{"compound": "K3NaAu2As2", "space_group": "Pm", "method": "r2SCAN+rVV10", "volume [Å³ per atom]": 27.2}
{"compound": "potassium actinium copper antimonide (KAcCu2Sb2)", "space_group": "No. 164", "method": "r2SCAN+rVV10", "volume [Å³ per atom]": 27.7}
{"compound": "La-Ru-Rh-Pt compound La8RuRh2Pt", "space_group": "No. 10", "method": "r²SCAN", "volume [Å³ per atom]": 33.3}
{"compound": "KBiZnSe3", "space_group": "P21/m", "method": "r2SCAN+rVV10", "volume [Å³ per atom]": 29.3}
{"compound": "lanthanum magnesium iridium phosphide (La2MgIr4P3)", "space_group": "No. 115", "method": "r²SCAN", "volume [Å³ per atom]": 17.5}
{"compound": "Ca-Au-Zn compound CaAu8Zn4", "space_group": "No. 139", "method": "r²SCAN", "volume [Å³ per atom]": 17.4}
{"compound": "ScPdAu4", "space_group": "C2/m", "method": "r²SCAN", "volume [Å³ per atom]": 17.2}
{"compound": "lanthanum palladium phosphide (La4Pd12P)", "space_group": "No. 107", "method": "r²SCAN", "volume [Å³ per atom]": 18.5}
{"compound": "Co2NiIr3", "space_group": "Cmmm", "method": "r²SCAN", "volume [Å³ per atom]": 12.6}
{"compound": "C17H16Br2N2", "space_group": "No. 4", "method": "r2SCAN+rVV10", "volume [Å³ per atom]": 10.0}
{"compound": "C32H30CoN2O10", "space_group": "No. 2", "method": "r2SCAN+rVV10", "volume [Å³ per atom]": 9.4}
{"compound": "lithium calcium germanide (LiCaGe2)", "space_group": "No. 62", "expt.": "volume = 21.35 Å³/atom (diffraction)", "method": "r²SCAN", "volume [Å³ per atom]": 21.0}
{"compound": "NaAu(IO3)4", "space_group": "No. 14", "expt.": "volume = 15.13 Å³/atom (293 K, diffraction)", "method": "r²SCAN", "volume [Å³ per atom]": 15.3}
{"compound": "Ba8RhP3Cl4", "space_group": "No. 166", "method": "r2SCAN+rVV10", "volume [Å³ per atom]": 34.2}
{"compound": "Nb3SIBr3Cl3", "space_group": "No. 156", "method": "r2SCAN+rVV10", "volume [Å³ per atom]": 25.0}
{"compound": "Ta6Mn7", "space_group": "R-3m", "method": "r²SCAN", "volume [Å³ per atom]": 14.9}